Ca2GeO4 in P21/c by rigid-ion Morse (force field) → polycrystalline shear modulus in the Voigt-Reuss-Hill approximation 34.35 GPa, E_VRH 91.52 GPa, Poisson's ratio (Hill) 0.332, longitudinal acoustic velocity (polycrystalline average) 5.944 km s⁻¹, polycrystalline shear wave velocity 2.979 km s⁻¹, Debye temperature from elastic wave velocities 420.0 K
PtMn2Sc3Ge3 in Amm2, No. 38, ferromagnetic order by r2SCAN+rVV10 → average DOS within approximately ±0.2 eV of the Fermi level 0.475 states/eV per atom, spin polarization ratio near the Fermi energy 3.76 %, highest spin magnetic moment among all atomic sites 3.716 μB
3R-AlAgO2, +1.5% [11-20] uniaxial strain, lateral dimensions fixed by DFT (PBEsol) → calculated minimum direct band gap 2.827 eV
CrNa2O4 in R-3, No. 148, biaxially strained by -1% in the (0001) plane by DFT (PBEsol) → total energy per atom referenced to zero strain 0.634 meV atom⁻¹, mean in-plane stress (negative in compression) -0.674 GPa
PtSnSr2O6 in Fm-3m, No. 225 by r2SCAN meta-GGA → absorption edge at α = 10 μm⁻¹ 2.933 eV, R(589 nm) 17.40 %, extinction coefficient κ (λ = 589 nm) 0.096, refractive index at a wavelength of 193 nm 1.701, extinction coefficient κ (λ = 193 nm) 0.908
Rh2CrCa in P4/mmm, No. 123, external pressure of 12 GPa by r2SCAN meta-GGA → average DOS within approximately ±0.2 eV of the Fermi level 0.600 states/eV per atom, mean magnitude of the group velocity on the Fermi surface 4.344 10⁵ m/s, spin polarization ratio near the Fermi energy 27.20 %, highest spin magnetic moment among all atomic sites 2.482 μB
TlCs2Cl3 in Immm, No. 71 by HSE06 hybrid DFT → calculated minimum direct band gap 5.148 eV
Pb5SSe4 in C2/m, No. 12, +2% (001) biaxial strain, out-of-plane dimension fixed by PET-MAD-S 1.6 (machine-learned potential) → total energy per atom referenced to zero strain 8.241 meV atom⁻¹, mean in-plane stress (negative in compression) 2.154 GPa
Ba2AgAu4Sb3 in P-4m2, +2.25% uniaxial strain along [110] by PBEsol+D3 → calculated band gap 0.00 eV
In5Au3Co3Pd in P3m1, No. 156 by DFT (PBEsol) → formation energy per atom 0.02 eV/atom
Ni3IrZr2Si4 in P-4m2, No. 115, +1% (001) biaxial strain, out-of-plane dimension fixed by HSE06 hybrid DFT → average DOS within approximately ±0.2 eV of the Fermi level 0.203 states/eV per atom
Sn2HgC3N6 in C2/m by DFT (PBEsol) → volume per atom 16.2 Å³/atom
TeO2 in Ima2, No. 46, +1.5% shear, axes [001] and [100] by CHGNet 0.3.0 (machine-learned potential) → total energy per atom referenced to zero strain -0.189 meV atom⁻¹, shear stress -0.112 GPa
PuSi2 in P6/mmm by HISS (remark: not the ground state) → volume per atom 19.1 Å³/atom [measured: PuSi2 (I41/amd): volume = 17.99 Å³/atom (diffraction)]
IrFeTi2 in P4/mmm, No. 123 by vdW-DF2 → magnetic moment per atom 0.15 μB/atom
NiAs-type NbS, uniaxial [11-20] strain of -0.75% by DFT (PBEsol) → volume per atom 15.1 Å³/atom [measured: unstrained NbS (P63/mmc): volume = 15.42 Å³/atom (diffraction)]